First-principles data

We ran PET-OMat-S (machine-learned potential) on NbSi in Cmmm and found that its mean atomic volume is 16.0 Å³/atom.
In the lab, FeCl3 (R-3) at ambient pressure shows a volume of 23.12 Å³/atom (diffraction). We ran PBEsol on FeCl3 in Pm-3m (at p = 8 GPa) and found that its mean atomic volume is 22.8 Å³/atom.
We ran PBE on SiSn in Imm2 and found that its mean atomic volume is 27.7 Å³/atom.
We ran PBE on AuCu5Cl6 in R3 and found that its mean atomic volume is 20.9 Å³/atom.
When GaScN2 in R-3m is calculated with PET-OMat-S (machine-learned potential), the mean atomic volume is 10.7 Å³/atom.
In the lab, MgTe (P63mc) shows a volume of 33.00 Å³/atom (diffraction). We ran PBE+D3 on NaCl-type MgTe (NaCl-type starting structure) and found that its mean atomic volume is 25.9 Å³/atom.
In experiments on unstrained La (Fm-3m), the volume is 37.30 Å³/atom (diffraction). We ran LDA on hcp La in P63/mmc (+1.2% uniaxial strain along [11-20]) and found that its mean atomic volume is 35.5 Å³/atom.
When VHfN2 in P-6m2 ((0001) in-plane biaxial strain of +2.4%) is calculated with r2SCAN, the mean atomic volume is 10.4 Å³/atom.
We ran PBE on SnGeSi6 in P-42m (at p = 2 GPa) and found that its mean atomic volume is 22.0 Å³/atom.
When Ni3CoSi8 in Pmmm ((001) in-plane biaxial strain of +1%) is calculated with r2SCAN, the mean atomic volume is 12.9 Å³/atom.
We ran optB86b-vdW on WGa3Sc3O12 in R3 and found that its mean atomic volume is 10.9 Å³/atom.
Measurements on unstrained AlNa3P2 (Ibam) find a volume of 22.63 Å³/atom (diffraction). We ran PBEsol on AlNa3P2 in C2/c ((001) in-plane biaxial strain of -4.5%) (remark: doubtful: it relaxed to a cell whose proportions differ from the given one's by over 8%) and found that its mean atomic volume is 20.9 Å³/atom.